According to HSE06, substitutional Pt on the Al site (PtAl) in 2H-copper aluminum oxide (1-in-8 replacement) has a calculated largest spacing between adjacent energy levels near the Fermi level of 2.257 eV.
At the HSE06 level, substitutional Nb on the Ti site (NbTi) in orthorhombic Zr2TiSiO8 [Cmm2] (1-in-4 replacement) shows a calculated largest spacing between adjacent energy levels near the Fermi level of 1.963 eV, a calculated energy gap between occupied and unoccupied states of 1.715 eV, a net spin magnetic moment per cell of 1 Bohr magnetons and a maximum site-projected spin moment of 0.461 Bohr magnetons.
According to TM, Al substituting for Ti in ilmenite NiTiO3 [R-3] (1 in 8) (remark: not the ground state) has a calculated largest spacing between adjacent energy levels near the Fermi level of 1.384 eV and a calculated energy gap between occupied and unoccupied states of 0.000 eV.
According to r²SCAN, a neutral F vacancy (site 2 of 3) in CuGeF6 [P-1] (32-atom cell) has a calculated largest spacing between adjacent energy levels near the Fermi level of 1.831 eV and a calculated energy gap between occupied and unoccupied states of 0.000 eV.
At the HSE06 level, substitutional Cd on the Hg site (CdHg) in tetragonal AgHg2GaTe4 [I-42m] (1-in-8 replacement) shows a calculated largest spacing between adjacent energy levels near the Fermi level of 0.638 eV and a calculated energy gap between occupied and unoccupied states of 0.638 eV.
According to HSEsol, the neutral Ga vacancy (VGa) in hexagonal InGaS2 [P6_3mc] (32-atom simulation cell) (remark: doubtful) has a calculated largest spacing between adjacent energy levels near the Fermi level of 0.881 eV, a net spin magnetic moment per cell of 0.500 Bohr magnetons and a maximum site-projected spin moment of 0.038 Bohr magnetons.
According to HSE06, the neutral O vacancy (VO) (next to 1 Al and 1 Mo) in trigonal Sr3Al2MoO9 [P-3m1] (45-atom simulation cell) has a calculated largest spacing between adjacent energy levels near the Fermi level of 1.343 eV, a calculated energy gap between occupied and unoccupied states of 0.405 eV, a net spin magnetic moment per cell of 2 Bohr magnetons and a maximum site-projected spin moment of 0.517 Bohr magnetons.
According to DD-r2SCANH, cubic perovskite strontium metasilicate has a calculated largest spacing between adjacent energy levels near the Fermi level of 6.300 eV and a calculated energy gap between occupied and unoccupied states of 6.300 eV.
At the HSE06 level, substitutional Cs on the Fr site (CsFr) in rhombohedral FrTlCl3 [R-3] (1-in-6 replacement) (remark: doubtful) shows a calculated largest spacing between adjacent energy levels near the Fermi level of 2.225 eV.
According to r2SCANh, monoclinic InAl7N8 [Pm] has a calculated largest spacing between adjacent energy levels near the Fermi level of 3.885 eV and a calculated energy gap between occupied and unoccupied states of 3.885 eV.
According to r²SCAN, tetragonal YLF has a calculated largest spacing between adjacent energy levels near the Fermi level of 8.925 eV and a calculated energy gap between occupied and unoccupied states of 8.925 eV. In experiments on it, the band gap is 10.3 eV (scheelite, single crystal).
According to HSE06, monoclinic GaAl2As3 [Pm] has a calculated largest spacing between adjacent energy levels near the Fermi level of 2.084 eV and a calculated energy gap between occupied and unoccupied states of 2.084 eV.
According to HSE06, rhombohedral Al5PAsSb3 [R3m] has a calculated largest spacing between adjacent energy levels near the Fermi level of 1.045 eV and a calculated energy gap between occupied and unoccupied states of 1.045 eV.
According to HSE06, substitutional Bi on the Te site (BiTe) in monoclinic strontium tellurite [P2_1/c] (1-in-8 replacement) has a calculated largest spacing between adjacent energy levels near the Fermi level of 3.295 eV, a calculated energy gap between occupied and unoccupied states of 1.559 eV, a net spin magnetic moment per cell of 1 Bohr magnetons and a maximum site-projected spin moment of 0.282 Bohr magnetons.
According to HISS, trigonal Zn8S5SeTe2 [P3m1] has a calculated largest spacing between adjacent energy levels near the Fermi level of 1.613 eV and a calculated energy gap between occupied and unoccupied states of 1.613 eV.
According to LDA, orthorhombic Sc2TaNbO8 [Immm] has a calculated largest spacing between adjacent energy levels near the Fermi level of 2.203 eV and a calculated energy gap between occupied and unoccupied states of 2.203 eV.
At the DD-r2SCANH level, rhombohedral Mg2ZnWO6 [R3] shows a calculated largest spacing between adjacent energy levels near the Fermi level of 5.521 eV and a calculated energy gap between occupied and unoccupied states of 5.521 eV.
At the Hartree-Fock level, tetragonal RuAl2 [I4/mmm] (remark: doubtful) shows a calculated largest spacing between adjacent energy levels near the Fermi level of 6.338 eV and a calculated energy gap between occupied and unoccupied states of 6.338 eV. Measurements on RuAl2 (Fddd) find a band gap of 0.3 eV (polycrystal, 95% dense, Arrhenius fit of resistivity above 500 K).
At the LDA level, substitutional Bi on the Zn site (BiZn) in tetragonal ZnGaAlS4 [I-4] (1-in-5 replacement) shows a calculated largest spacing between adjacent energy levels near the Fermi level of 1.679 eV and a calculated energy gap between occupied and unoccupied states of 0.139 eV.
At the PBEsol+D3(BJ) level, triclinic CdGa2Se2Te2 [P1] shows a calculated largest spacing between adjacent energy levels near the Fermi level of 1.124 eV and a calculated energy gap between occupied and unoccupied states of 1.124 eV.
According to HSE06, Si5CGe4 [I-4] has a calculated largest spacing between adjacent energy levels near the Fermi level of 1.165 eV and a calculated energy gap between occupied and unoccupied states of 1.165 eV.
According to BLYP, wurtzite GaP [P63mc] has a calculated largest spacing between adjacent energy levels near the Fermi level of 1.403 eV and a calculated energy gap between occupied and unoccupied states of 1.403 eV. Measurements on GaP (P63mc) find a band gap of 2.19 eV (nanostructure, film, 10 K, photoluminescence excitation).
According to HSE06, V substituting for Cu in Cu2HgSiS4 [Pmn21] (1 in 8) has a calculated largest spacing between adjacent energy levels near the Fermi level of 0.463 eV, a calculated energy gap between occupied and unoccupied states of 0.340 eV, a net spin magnetic moment per cell of 2 Bohr magnetons and a maximum site-projected spin moment of 2.478 Bohr magnetons.
At the r²SCAN level, rhombohedral Al6As5Sb [R3] shows a calculated largest spacing between adjacent energy levels near the Fermi level of 1.887 eV and a calculated energy gap between occupied and unoccupied states of 1.887 eV.